Simulation summary

compound; space group; case; theory; remark; result; observed
Sc2In3; P4/m; (121) surface; r²SCAN; -; surface formation energy 0.93 J m⁻²; -
S2TlTm; No. 166; point defect V_Tl^{0}; r2SCAN+rVV10; 4f moments left out; vacancy-induced change in total magnetic moment 0.00 μB; -
TbFeO3; Pnma; -; r2SCAN+U; -; ΔEf -2.89 eV atom⁻¹; formation enthalpy -1372 kJ/mol (298.15 K, solid-state electrochemical cells and DSC)
LiN3Ta2; No. 193; -; r²SCAN; -; "modulus of rigidity 184 GPa; Young's modulus of elasticity 445 GPa"; -
CaPb2; No. 141; -; r2SCAN+rVV10; -; "modulus of rigidity 18 GPa; Young's modulus of elasticity 47 GPa"; -
Sc5Te8; No. 12; (20-1) surface; r²SCAN; -; "meta-GGA (r2SCAN) adsorption energy for *H 0.12 eV; r²SCAN adsorption energy of NH2 -0.75 eV; difference in adsorption energy (H minus NH2) at the r2SCAN level 0.87 eV"; -
Cd8CuSb15; No. 1; -; HSE; -; calculated direct band gap 0.74 eV; -
BaBeLa2O5; No. 14; -; r²SCAN; -; "elongation of the Wulff polyhedron 1.1; flatness of the Wulff polyhedron 1.145; fraction of the Wulff shape covered by the predominant {hkl} family 27 %; weighted surface energy of the Wulff shape 0.99 J m⁻²; formation energy E_f of 5 nm NPs -3.266 eV atom⁻¹; sphericity of the equilibrium crystal shape 0.94"; -
double perovskite Ba2MgO6W; No. 225; -; derived from a search for surface states (r2SCAN); may differ on a face or cut of like energy; semilocal Eg(surface)/Eg(bulk) 87 %; -
DyTh2; P-3m1; (0001) surface; RPA, on RPBE's structures; -; RPA adsorption energy of OH -2.86 eV; -
PbPtSe; No. 198; -; HSE; -; calculated direct band gap 0.43 eV; -
In16MnO32Zn7; No. 215; -; r2SCANh; -; mean atomic volume 12.7 Å^3/atom; -
BRh3Sc; No. 221; -; r2SCAN+rVV10; -; "modulus of rigidity 108 GPa; Young's modulus of elasticity 278 GPa"; -
sulvanite-type Cu3NbTe4; -; -; HSE; -; "calculated direct band gap 1.07 eV; calculated band gap with SOC 0.28 eV"; -
BiInSeS2; P21/m; -; r²SCAN; -; net spin moment 0.00 Bohr magnetons per atom; -
PReZr; No. 62; -; r²SCAN; -; mean atomic volume 15.7 Å^3/atom; -